DFT results

NiP8 (Cm) / r2SCAN+rVV10 / V/N: 17.5 Å3/atom
BaSn4Ta4O15 (Cm) / r²SCAN / V/N: 15.6 Å3/atom
Al2BP3O12 (C2) / r²SCAN / V/N: 13.2 Å3/atom
Li5NiCuSi2 (P3m1) / r²SCAN / V/N: 12.3 Å3/atom
LiGaS2 (lithium thiogallate) (I-42d) / r2SCAN+rVV10 / V/N: 19.7 Å3/atom; vs observed: LiGaS2 (Pna21): volume 19.90 Å³/atom (diffraction)
Zr3Ru2Rh4B6 (P1) / r²SCAN / V/N: 11.9 Å3/atom
LiBaInAs2 (Cccm) / HSE / V/N: 25.7 Å3/atom
NiAs-type magnesium sulfide (P6_3/mmc) / r2SCAN+rVV10 / V/N: 17.5 Å3/atom; vs observed: MgS (Fm-3m): volume 17.61 Å³/atom (diffraction)
ScTe2O5Cl (P-1) / r2SCAN+rVV10 / V/N: 17.4 Å3/atom
ZrTe2I2 (C2/m) / r2SCAN+rVV10 / V/N: 35.1 Å3/atom
CuScSe2 (P3m1) / r²SCAN / V/N: 20.9 Å3/atom
RbNa(IO3)2 (Pc) / r²SCAN / V/N: 17.6 Å3/atom
SnSbTe (P-3m1) / r2SCAN+rVV10 / V/N: 30.4 Å3/atom
LaHfN2 (R-3m) / r2SCAN+rVV10 / V/N: 14.2 Å3/atom
KTaSe2 (P6_3/mmc) / HSE / V/N: 22.4 Å3/atom
Y6Th9P16 (R-3m) / r²SCAN / V/N: 25.2 Å3/atom
NaMgRhH6 (F-43m) / DFT-LDA / V/N: 8.3 Å3/atom
Bi3InS6 (R3m) / r2SCAN+rVV10 / V/N: 25.2 Å3/atom
Sr3Sn3Bi (Cmcm) / r2SCAN+rVV10 / V/N: 33.8 Å3/atom
YThPt2Ge4 (Immm) / r²SCAN / V/N: 19.6 Å3/atom
Li3AlAs2 (Ibam) / r2SCAN+rVV10 / V/N: 17.6 Å3/atom
Sr2Zn2Br (P6_3/mmc) / GGA-PBEsol / V/N: 28.2 Å3/atom
Sr2TlN (Cmcm) / r2SCAN+rVV10 / V/N: 25.7 Å3/atom
Y2Pb2Sn (P4/mmm) / r²SCAN / V/N: 29.2 Å3/atom